First-principles data

DFT-PBE gives SnGe5N8 (F-43m) (-0.8% [001] uniaxial strain) a computed direct gap E_g,dir of 1.457 eV.
Measurements on SiO2 (P3221) find a shear modulus of 44.3 GPa (295 K, Voigt-Reuss-Hill average of measured elastic constants), a Young's modulus of 76 GPa (quartz, single crystal, whisker, along whisker axis), a C11 of 86.8 GPa (296 K, ultrasonic pulse-echo), a C12 of 6.99 GPa (α-quartz, single crystal, 298 K) and a C13 of 11.91 GPa (quartz, single crystal, constant electric field). DFT-r2SCAN gives α-quartz SiO2 a shear modulus (VRH average) of 43.79 GPa, an E_VRH of 94.91 GPa, a C11 of 85.78 GPa, a C12 of 8.85 GPa and a C13 of 12.11 GPa.
DFT-PBEsol gives an ultrathin sheet of TaAsBr a lattice constant a of 3.438 Å, an average nearest-neighbor distance of 2.594 Å and a separation of the outermost nuclei along the surface normal of 3.422 Å.
DFT-PBEsol gives CuNi4FeS8 (F-43m) (+2% [111] uniaxial strain) a mean density of states in a window of roughly ±0.4 eV centred on E_F of 0.587 states/eV per atom, a total energy per atom referenced to zero strain of 2.066 meV/atom and a σ (uniaxial, tension positive) of 2.278 GPa.